DFT results

compound & space group & case & method & result & observed \\
\hline
C$_{12}$H$_{6}$Se$_{6}$ & C2/c & - & vdW-DF3-opt1 & calculated smallest direct gap 0.896 eV & - \\
MgSr$_{2}$I$_{6}$ & C2/m & - & DSH & calculated smallest direct gap 5.270 eV & - \\
InHgBr$_{4}$ & P$\bar{1}$ & - & DFT (LDA) & calculated smallest direct gap 2.266 eV & - \\
PdRb$_{2}$S$_{2}$ & Cmc2$_{1}$ & - & vdW-DF-C09 & calculated smallest direct gap 1.444 eV & - \\
Ga$_{7}$InSe$_{5}$S$_{3}$ & P3m1 & -1.5% (0001) biaxial strain & HSE06+D3 & calculated smallest direct gap 2.307 eV; strain energy E$_{s}$ 4.782 meV/atom; average in-plane stress (tensile positive) -1.941 GPa & - \\
Hg$_{4}$BeSe$_{5}$ & I$\bar{4}$ & - & DFT-HSE06 & calculated smallest direct gap 0.595 eV & - \\
SrSnSe2 & Cm & - & DFT (LDA) & calculated smallest direct gap 0.556 eV & - \\
AlSCl & R3m & [11$\bar{2}$0] axis strained uniaxially by -0.8% & HSE06+D3 & calculated smallest direct gap 5.234 eV; median of the energy distribution of optical transitions 9.383 eV; strain energy E$_{s}$ 0.400 meV/atom; σ$_{uniaxial}$ (tensile > 0) -0.669 GPa & - \\
Lu2TaNbN4O2 & Pm & - & DFT-HSE06 & calculated smallest direct gap 3.623 eV & - \\
brownmillerite In$_{2}$Sr$_{2}$O$_{5}$ & - & +1.6% equibiaxial strain in (100), other strain components zero & PBE0 & calculated smallest direct gap 2.963 eV & - \\
NbN & I41md & - & PBEsol0 & calculated smallest direct gap 1.797 eV & - \\
C$_{18}$H$_{10}$S$_{2}$ & P2$_{1}$/c & - & SCC-DFTB+LJ (tight binding) & calculated smallest direct gap 2.735 eV & - \\
GaInO$_{3}$ II & - & under +3.38% shear between [11$\bar{2}$0] and [0001] & QSGW & calculated smallest direct gap 4.657 eV & unstrained GaInO3 (β-Ga2O3 type, C2/m): band gap = 3.3 eV (approximate) \\
Na$_{2}$SeS & P6$_{3}$mc & +0.8% (10$\bar{1}$0) biaxial strain & DFT-HSE06 & calculated smallest direct gap 1.838 eV; hole effective mass (harmonic mean over directions) 0.902 m_e; strain energy E$_{s}$ 0.325 meV/atom; average in-plane stress (tensile positive) 0.390 GPa & - \\
zinc-blende HgSe & F-43m & - & SCAN0 & calculated smallest direct gap 0.447 eV & band gap = 0.0 eV (zero-gap material) \\
Al$_{4}$Ga$_{2}$As$_{3}$Sb$_{3}$ & P3m1 & - & B3PW91 & calculated smallest direct gap 0.961 eV & - \\
TaCsAs$_{2}$O$_{8}$ & C2/m & -1% (010) biaxial strain & LC-ωPBE & calculated smallest direct gap 10.76 eV & - \\
beta-PbO & Pbcm & at 4 GPa & GLLB-SC & calculated smallest direct gap 3.632 eV & PbO (P4/nmm) at ambient pressure: smallest direct gap = 2.84 eV (300 K, optical absorption) \\
C$_{18}$H$_{14}$O$_{2}$Se$_{2}$ & P$\bar{1}$ & - & r2SCAN50 & calculated smallest direct gap 4.015 eV & - \\
SnPt$_{4}$S$_{6}$Se$_{4}$ & P3m1 & at a pressure of 0.5 GPa & DFT-HSE06 & calculated smallest direct gap 1.350 eV & - \\
Li2I3BrF2 & I4mm & - & DFT-HSE06 & calculated smallest direct gap 1.007 eV & - \\
Zn2PN3 & Cmc21 & +1.2% uniaxial strain along [100] & DFT-HSE06 & calculated smallest direct gap 5.002 eV; hole effective mass (harmonic mean over directions) 0.825 m_e; strain energy E$_{s}$ 1.338 meV/atom; σ$_{uniaxial}$ (tensile > 0) 3.437 GPa & - \\
TiHgCu$_{2}$S$_{4}$ & I$\bar{4}$2m & [100] axis strained uniaxially by +0.75% & DFT-HSE06 & calculated smallest direct gap 1.479 eV; hole effective mass (harmonic mean over directions) 0.713 m_e; strain energy E$_{s}$ 0.079 meV/atom; σ$_{uniaxial}$ (tensile > 0) 0.292 GPa & - \\
Pb$_{3}$GeO$_{8}$ & P2 & -1.5% (001) biaxial strain & DFT-HSE06 & calculated smallest direct gap 0.737 eV & - \\
Cs$_{2}$H$_{2}$Te & C2/c & +2% equibiaxial strain in (010), other strain components zero & DD-r2SCANH & calculated smallest direct gap 4.803 eV & - \\
InAu$_{2}$LaO$_{4}$ & C2/m & - & DFT-HSE06 & calculated smallest direct gap 2.570 eV & - \\
Ga$_{4}$In$_{2}$SeS$_{5}$ & Cm & - & HSE06+D3(BJ) & calculated smallest direct gap 1.984 eV & - \\
Hf3Br2Cl4 & P3m1 & - & GLLB-SC & calculated smallest direct gap 2.044 eV & - \\
AlCoNbLi & F$\bar{4}$3m & [110] axis strained uniaxially by -0.8% & DFT-HSE06 & calculated smallest direct gap 1.579 eV; median of the energy distribution of optical transitions 2.868 eV; strain energy E$_{s}$ 0.749 meV/atom; σ$_{uniaxial}$ (tensile > 0) -2.179 GPa & - \\
WGeO$_{4}$ & Pnna & +2% (001) biaxial strain & DFT-HSE06 & calculated smallest direct gap 2.186 eV & - \\
C30H12O4 & P-1 & at 2 GPa & HSE06+D3(BJ) & calculated smallest direct gap 1.835 eV & C30H12O4 (P-1): optical gap = 2.2 eV (film, UV-vis absorption onset) \\
ZnBa$_{2}$B$_{2}$O$_{6}$ & R$\bar{3}$m & - & GW (G0W0@PBE) & calculated smallest direct gap 5.723 eV & - \\